DFT-HSE06 gives HfTa (Pm-3m) an average volume per atom of 20.1 A^3/atom.
In experiments on InSb (F-43m), the volume is 33.85 Å³/atom (diffraction). DFT-PBEsol gives zincblende InSb an average volume per atom of 34.3 A^3/atom.
DFT-r2SCAN gives YSc₃N₂ (P6₃/mmc, hexagonal) ((0001) in-plane biaxial strain of -2.4%) a lattice parameter along the a axis of 3.167 angstrom, a c-axis lattice parameter of 22.44 angstrom, a mass density of 4.290 g/cm3, a mean NN distance of 2.361 angstrom, a shortest bond length from N to its first coordination sphere of 2.183 angstrom and a longest N bond length in the first coordination shell of 2.269 angstrom.
DFT-r2SCAN gives PdAuSc (P4/mmm, tetragonal) an average volume per atom of 17.6 A^3/atom.
DFT (LDA) gives Zr₃PbBa₂O₉ (C2, monoclinic) ((100) in-plane biaxial strain of +2.4%) a direction-averaged hole mass mh (harmonic mean) of 1.436 m_e.
DFT-HSE06 gives CuTiO3 (P-1) a calculated minimum direct band gap of 3.584 eV and a largest local magnetic moment (spin contribution) of 0.731 μB.
v2-sregTM predicts that Mo₇Mn (P4/mmm, tetragonal) (remark: doubtful: the run may have ended in a false, metastable or unconverged electronic or spin state) has a net magnetization of 0.22 μ_B/atom.
DFT-HSE06 predicts that MgZnTe2 (Pmn21) has an average volume per atom of 31.3 A^3/atom.
MACE-MPA-0 (machine-learned potential) gives Ir₆TiTa (P6̄m2, hexagonal) an elastic constant C44 of 121.5 GPa, a Poisson's ratio (Voigt–Reuss–Hill average) of 0.304, a polycrystalline longitudinal elastic wave velocity vl of 5.338 km/s, a transverse sound velocity vt of the polycrystalline aggregate of 2.830 km/s and a θD from the mean sound velocity of 383.7 K.
DFT-HSE06 predicts that Zr2Hf2S7Se (Cm) has a calculated minimum direct band gap of 1.134 eV.
MS-PBEl predicts that Fe₃As (Pm3̄n, cubic) has a mean density of states in a window of roughly ±0.2 eV centred on EF of 0.582 states/eV per atom, a spin polarization P close to the Fermi level of -60.34 % and a largest local magnetic moment (spin contribution) of 2.537 μB.
DFT-r2SCAN gives CrNb4 (C2/m) a mass density of 8.409 g/cm3, a mean NN distance of 2.687 angstrom, a lattice parameter along the a axis of 13.06 angstrom, a b-axis length of 4.413 angstrom, a c-axis lattice parameter of 2.937 angstrom and an interaxial angle β in the conventional cell of 98.79 degrees.